Computed values

Within PBEsol, Mg2TiNiH4 (P4/mmm) is found to have a volume of 9 Å³/atom.
K3GaO3 (C2/m) was studied in r²SCAN, of the electrons alone, at long wavelengths, where its refractive index equals 1.660 and its birefringence equals 0.067.
In the lab, Cu3TaSe4 (P-43m) shows a band gap of 2.43 eV (powder, optical absorption). Within HSE06, sulvanite-type Cu3TaSe4 (P-43m) is found to have a calculated band gap of 2.5 eV.
Within r²SCAN, BaCu2Ge2O7 (Pnma) is found to have an energy of formation of -1.8 eV/atom.
When SnF2 (C2/c) is measured, the cohesive energy is 3.81 eV per atom (heats of formation). When SnF2 (monoclinic, C2/c) is measured, the density is 4.8749 g/cm³ (single crystal, 293 K, buoyancy). gamma-SnF2 (P41212) was studied in r²SCAN, where its density equals 4.73 g/cm³ and its cohesive energy equals 4.07 eV/atom.
Within r²SCAN, LiTbMnN2 (P3m1) (remark: 4f levels left out) is found to have a calculated least direct gap of 1.14 eV.
Within r²SCAN, NaHgSe (C2/m) is found to have a volume of 29 Å³/atom.
Within r²SCAN, NaTbSiO4 (Pnma) (remark: without LO-TO splitting) is found to have a top optical phonon of 1036 cm-1.
Within PBE, LiSrAuBiAs (P4/nmm) is found to have a net moment of 0.0 μB/atom.
Y2CO (R-3m) was studied in PBEsol, quasi-harmonic to first order, where its mean linear thermal expansion from 300 to 1000 K by PBEsol equals 11.7 10⁻⁶/K, its mean linear thermal expansion at 300 K by PBEsol equals 10.8 10⁻⁶/K, its mean Grüneisen parameter at 300 K by PBEsol equals 1.87 and its thermal pressure coefficient at 300 K by PBEsol equals 4.41 MPa/K.
Within r²SCAN, Cs2S2 (Immm) is found to have an energy of formation of -1.1 eV/atom.
CsKMo2S6 (P1) was studied in r²SCAN, where its volume equals 29 Å³/atom.
CrB-type ScSi (Cmcm) was studied in r²SCAN, where its spin polarisation of the current, negative for the minority spin equals 0.0 %.
CuIn (P63/mmc) was studied in r²SCAN, where its calculated band gap equals 0.0 eV.
RbCaAg2Te4 (I4mm) was studied in PBEsol, where its product of λ and the phonons' mean square energy equals 33 meV² and its logarithmic mean energy of the phonons that couple equals 7.8 meV.
Within r²SCAN, TiRhGa (F-43m) is found to have a density of 7.05 g/cm³, an energy above competing phases of 256 meV/atom, a cohesive energy of 4.88 eV/atom and a states at Fermi level of 1.18 per eV per atom.
Within r²SCAN+rVV10, Cs3PdClF4 (Imm2) is found to have a volume of 29 Å³/atom.
MgZn3Ti2O8 (Cc) was studied in HSE06, where its calculated least direct gap equals 3.81 eV.
Hg5Re2O10 (P21/c) was studied in r²SCAN+rVV10, where its hole mass in the heaviest direction equals 3.44 mₑ, its holes' distance to the next band at their edge equals 0.23 eV, its electrons' least distance to the next band, among the states near their edge equals 1.25 eV, its holes' least distance to the next band, among the states near their edge equals 0.00 eV, its distance from the electrons' edge to the other spin's equals 0.00 eV and its distance from the holes' edge to the other spin's equals 0.00 eV.
filled skutterudite BaRu4Sb12 was studied in PBEsol, at 300 K with vibrations, where its volume at 300 K with vibrations by PBEsol equals 23.89 Å³ per atom.
Within PBEsol, NaCaHg (Pnma) (wavelength: 350, thickness: 10) is found to have a yellowness b* of 1, a chroma C* of 1, a share of sunlight that a flat surface absorbs of 26 %, a transmittance of daylight through a film 10 nm thick of 46 %, a width of the hyperbolic range of photon energy of 0.00 eV and a contrast of the reflectance between polarisations at 350 nm of 7 points.
Within r²SCAN, TaFe2 (I4/mmm) is found to have a largest atomic moment of 2.36 μB, a magnetisation of 1.05 T, a size of the spin polarisation at Fermi level of 10 % and a lead of parallel spins over the best other order of 13 meV per magnetic atom.
Within PBEsol with the coupling to phonons, LiSc2Ru (Fm-3m) is found to have a Sommerfeld coefficient γ of 9.11 mJ/(mol K²).
SrHg2In2 (I4/mmm) was studied in r²SCAN with the coupling to phonons, where its Sommerfeld coefficient γ in r2SCAN equals 7.07 mJ/(mol K²).
Within r²SCAN+rVV10, GeAs (R3m) is found to have a volume of 24 Å³/atom.
PdSBrCl (P-1) was studied in r²SCAN+rVV10 with independent particles and HSE06's gap, where its electronic permittivity by independent particles equals 6.43, its spread of the onset of absorption between polarisations equals 0.08 eV and its absorption coefficient at 589 nm equals 0.00 per μm.
Within r²SCAN, fcc RuH is found to have a volume of 8 Å³/atom.
Ca3S2Br2 (R-3m) was studied in r²SCAN+rVV10, where its volume equals 26 Å³/atom.
Nb2CSb (P63/mmc) (wavelength: 633, thickness: 10) was studied in r²SCAN, from the optical spectrum, where its plasma energy of the free electrons equals 4.88 eV.
Within PBEsol, LaAu (Pnma) is found to have a phonon-limited resistivity at 300 K of 65 μΩ cm.
Within r²SCAN, Lu2PdPt (Fm-3m) is found to have a net moment of 0.0 μB/atom.
Experiment gives KAgO (I-4m2) a volume of 22.20 Å³/atom (diffraction). KAgO (Cmme) was studied in r²SCAN+rVV10, where its volume equals 19 Å³/atom.